First-principles data

With PET-MAD-S 1.6+D3(BJ) (machine-learned potential), we obtain for In$_2$AlP$_2$As in Cm (remark: without LO-TO splitting) an ω$_{max}$(Γ) of 418 cm-1.
Experiment gives ZnSe (zinc blende, F-43m) a highest zone-centre phonon of 205 cm⁻¹ (powder, 300 K, Raman scattering). Calculations on wurtzite ZnSe in P6$_3$mc with PET-OMat-S (machine-learned potential) (remark: without LO-TO splitting) yield an ω$_{max}$(Γ) of 202 cm-1.
With DFT-PBEsol, we obtain for ZrTaC$_2$ in P4/mmm (remark: without LO-TO splitting) an ω$_{max}$(Γ) of 633 cm-1.
In experiments on unstrained SiC (3C (zinc blende), F-43m), the highest zone-centre phonon is 797.5 cm⁻¹ (292 K, FTIR reflectance). With PET-OMat-S (machine-learned potential), we obtain for 2H-SiC in P6$_3$mc (+1.5% isotropic strain within the (0001) plane) (remark: without LO-TO splitting) an ω$_{max}$(Γ) of 792 cm-1.